ScZrGa<sub>2</sub>(110) slab (space group Pmmm), 7.2 Å film by PET-OMat-S (machine-learned potential) -> surface energy 1.18 J/m²
B<sub>2</sub>PN (space group Cm) by DFT (r2SCAN) -> volume 8.7 Å³ per atom
rock-salt indium nitride(110) slab (space group Fm-3m), 6.6 Å film by DFT-PBEsol -> surface energy 1.61 J/m²
Sc2AsPO8 (space group I-4m2) by rSCAN (remark: doubtful: it includes the strain energy of another functional's geometry) -> energy of mixing from ScPO4 and ScAsO4 in the I41/amd structure 5.387 meV/atom
ordered Na<sub>0.5</sub>Li<sub>0.5</sub>Ta<sub>0.75</sub>Nb<sub>0.25</sub>O<sub>3</sub> (space group R3) by DFT (LDA) -> density 6.743 g/cm³, mean distance to the nearest neighbour 1.963 Å, lattice constant a 5.269 Å, lattice constant c 27.27 Å, mean distance from Nb to its 6 nearest neighbours 1.975 Å, mean distance from Ta to its 6 nearest neighbours 1.975 Å
C54 titanium digermanide(010) slab, 8.5 Å film by DFT-PBE -> surface energy 1.25 J/m²
hafnium ditelluride (space group P-3m1), neutral native tellurium interstitial, 27-atom cell by PBE+D3(BJ) -> density of states within about 0.4 eV of the Fermi level 0.360 states/eV per atom
molybdenum, thin film exposing the (111) face, about 13 Å thick, with Nb for the outermost Mo by DFT-PBEsol -> density of states within about 0.2 eV of the Fermi level 0.935 states/eV per atom
ZrNb<sub>2</sub>(010) slab (space group Fmmm), 9.9 Å film by PW91 (remark: doubtful) -> density of states at the Fermi level 1.529 states/eV per atom
zinc-blende aluminum arsenide (space group F-43m) by HSE06@PBE -> calculated band gap 2.14 eV [experimental value: band gap 2.16 eV (cubic, indirect)]
TaNbN (space group P31m), F substituting for N (site 2 of 2), 1 in 9 by DFT (r2SCAN) -> lattice constant a 5.315 Å, lattice constant c 5.000 Å, mean distance from the doped site to its 6 nearest neighbours 2.271 Å, change in volume per atom 1.421 %
rhombohedral molybdenum disulfide, atomically thin sheet, 2 layers by DFT (r2SCAN) (remark: doubtful) -> ionization potential 5.53 eV [experimental value: MoS2 (2H monolayer, P63/mmc): ionisation energy 6.02 eV (monolayer, UPS)]
CdMg3O4 (space group Amm2), Ag substituting for Cd, 1 in 4 by vdW-DF-C09 -> net spin moment of the cell 1 μB, largest spin moment on one atom 0.355 μB
ScAg<sub>2</sub>(110) slab (space group I4/mmm), 12.6 Å film by PET-OMAD-S (machine-learned potential) -> surface energy 1.20 J/m²
Hf2SSe2Te (space group P3m1), neutral Hf vacancy (next to 3 Se and 3 Te), 24-atom cell, from the pure elements by r2SCAN+D3(BJ) -> defect formation energy 5.11 eV
MgSc2Al (space group Fm-3m), (110) surface, 9.7 Å film by DFT-PBE -> density of states within about 0.2 eV of the Fermi level 0.956 states/eV per atom
rock-salt gallium phosphide (space group Fm-3m) by DFT (LDA) (remark: doubtful) -> density of states within about 0.4 eV of the Fermi level 0.491 states/eV per atom
InGa2Sb2Bi (space group P3m1), (11-20) surface, 8.9 Å film by DFT-PBE -> calculated band gap 0.53 eV
NiAs-type zirconium monotelluride(11-20) slab, 7.4 Å film by DFT (LDA) -> calculated band gap 0.00 eV
ZrSiO4 (space group I41/amd), (110) surface, 7.0 Å film by HSE06@PBE -> electron affinity 2.71 eV
Hf<sub>2</sub>SnS<sub>6</sub> (space group C2/m) by r2SCAN+D3(BJ) -> volume 22.6 Å³ per atom
TiVO<sub>4</sub> (space group Pmc2<sub>1</sub>) by HSEsol -> largest spin moment on one atom 1.045 μB
FeCo<sub>2</sub>(11-20) slab (space group P-6m2), 6.1 Å film by SevenNet-0 (machine-learned potential) -> surface energy 2.15 J/m²
Cd2SnO4 (space group Pbam), (010) surface, 14.9 Å film by HSE06@PBE -> calculated smallest direct gap 1.888 eV